Simulation summary

Formula  Symmetry  System  Theory  Remark  Result  observed
boron phosphide (BP)  P6<sub>3</sub>mc, hexagonal  -  HSE  -  computed least direct gap 4.01 eV  BP (F-43m): smallest direct gap 4.25 eV (film, photo- and electroreflectance)
scheelite-type LuVO4  I41/a  -  HSE  -  computed least direct gap 4.33 eV; density 7.06 g/cm³; energy above competing phases 44 meV/atom  LuVO4 (I41/amd): optical gap 3.76 eV (at an unstated temperature, by optical absorption, on a single crystal); LuVO4 (zircon-type, I41/amd): density 6.266 g/cm³ (single crystal, 296 K, X-ray density, single-crystal X-ray diffraction)
Pb<sub>2</sub>PtSn<sub>3</sub>O<sub>12</sub> (lead platinum tin oxide)  Cmmm, orthorhombic  -  r2SCAN+rVV10  -  volume 12.4 Å³ per atom  -
Sc3Hf6Co8  I4/mmm  -  r²SCAN  -  formation energy -0.38 eV per atom  -
intermetallic W<sub>2</sub>MoGa  P4/nmm, tetragonal  -  r²SCAN  -  bulk modulus 238 GPa  -
Sm<sub>2</sub>IrB<sub>3</sub> (samarium iridium boride)  P6/mmm, hexagonal  -  r²SCAN  -  density 9.71 g/cm³; energy above competing phases 250 meV/atom; states at Fermi level 0.63 per eV per atom  -
Pd<sub>8</sub>InB (palladium indium boride)  R-3, rhombohedral  -  r²SCAN  -  density 11.03 g/cm³; energy above competing phases 20 meV/atom; cohesive energy 4.47 eV/atom; states at Fermi level 0.36 per eV per atom  -
intermetallic Pd<sub>2</sub>GaSn<sub>3</sub>  R3m, rhombohedral  -  r²SCAN  -  formation energy -0.36 eV per atom  -
Pb<sub>2</sub>ThO<sub>4</sub> (lead thorium oxide)  P4/nmm, tetragonal  -  r2SCAN+U  -  shear modulus 28 GPa; Young's modulus 68 GPa  -
(010) Cr<sub>2</sub>VBO<sub>6</sub> surface  Pnma, orthorhombic  -  r²SCAN  -  surface energy 1.57 J/m²  -
RhAlGe (rhodium aluminum germanide)  F-43m, cubic  -  r²SCAN  -  volume 16.4 Å³ per atom  -
intermetallic Fe<sub>9</sub>Zn  P4/mmm, tetragonal  -  r²SCAN  -  bulk modulus 163 GPa  -
(0001) intermetallic RuAl<sub>2</sub> surface  P6<sub>2</sub>22, hexagonal  -  r²SCAN  -  surface energy 1.99 J/m²  -
SrZn15SeS15  Pmn21  -  r2SCANh  -  magnetic moment 0.00 μB per atom  -
BeGaAl<sub>2</sub>GeN<sub>5</sub>  C222<sub>1</sub>, orthorhombic  -  DD-RSH-CAM with spin-orbit coupling  -  computed excess of the least direct gap over the band gap by DD-RSH-CAM 0.00 eV  -
(110) Sc<sub>3</sub>ZrRh<sub>4</sub>SbTe<sub>3</sub> surface  P-43m, cubic  -  r²SCAN  -  surface energy 1.47 J/m²  -
scandium tungstate (Sc<sub>2</sub>W<sub>3</sub>O<sub>12</sub>)  R-3c, rhombohedral  -  r²SCAN  -  formation energy -2.79 eV per atom  Sc2W3O12 (Pbcn): formation enthalpy -4657 kJ/mol
RbHf<sub>2</sub>Zr<sub>3</sub>N<sub>6</sub> (rubidium hafnium zirconium nitride)  P-3m1, trigonal  -  r²SCAN  -  magnetic moment 0.00 μB per atom  -
1T-platinum(IV) sulfide  -  -  HSE  -  computed band gap 0.83 eV  band gap 0.95 eV
YAgThTe<sub>4</sub> (yttrium silver thorium telluride)  P2/m, monoclinic  -  r2SCAN+D4  -  formation energy -1.20 eV per atom  -
thortveitite-type indium disilicate  -  -  r²SCAN  -  formation energy -2.51 eV per atom  -
Hf<sub>10</sub>Ga<sub>3</sub>C<sub>6</sub> (hafnium gallium carbide)  Pm, monoclinic  compare: mixture  BEEF-vdW  -  formation energy in BEEF-vdW -0.684 eV per atom; spread of the formation energy over BEEF-vdW's ensemble 0.155 eV per atom; spread of the energy above the mixture of its competing phases 15 meV per atom; share of the ensemble in which it lies below the mixture of its competing phases 0.00 %  -
RuAsP<sub>3</sub>  P1, triclinic  -  G0W0 with spin-orbit coupling  -  computed band gap 1.48 eV  -
CsRu<sub>2</sub>As<sub>2</sub> (cesium ruthenium arsenide)  I4/mmm, tetragonal  -  r²SCAN  -  density 6.61 g/cm³; energy above competing phases -77 meV/atom; cohesive energy 4.30 eV/atom; states at Fermi level 0.56 per eV per atom  -
SrO<sub>3</sub> (strontium oxide)  Aea2, orthorhombic  (120) slab  r²SCAN  may be polar  surface energy 0.88 J/m²  -
ZrCuSiAs-type LaZnAsO  -  -  HSE  -  computed band gap 1.31 eV  optical gap 1.5 eV (direct allowed; weak absorption tail below 3 eV, assigned with bulk data and calculations, optical absorption)
AgIn31Sn8S32  R3  -  HSEsol  -  computed least direct gap 1.53 eV; computed band gap with spin-orbit coupling 1.48 eV; density 4.94 g/cm³; energy above competing phases 27 meV/atom  -
ZnRe<sub>2</sub>N<sub>4</sub> (zinc rhenium nitride)  Pnnm, orthorhombic  -  r²SCAN  -  volume 10.8 Å³ per atom  -
Li2C5O5·2H2O  C2/c  neutral O vacancy, O-rich  r2SCAN+rVV10  -  formation energy 3.93 eV  -
barium iridate (BaIrO<sub>3</sub>)  C2/c, monoclinic  -  r²SCAN  -  elongation of the equilibrium shape 1.25; flatness of the equilibrium shape 1.03; share of the equilibrium shape on its main form of face 21 %; mean surface energy of the equilibrium shape 0.91 J/m²; formation energy of a 5 nm particle -1.690 eV per atom; sphericity of the equilibrium shape 0.94  -
Ta5C4  I4/mmm  -  r²SCAN  -  density 14.56 g/cm³; cohesive energy 8.43 eV/atom; states at Fermi level 0.466 per eV per atom  -
intermetallic YHfAu<sub>6</sub>  P2<sub>1</sub>/m, monoclinic  -  r²SCAN  -  formation energy -0.62 eV per atom  -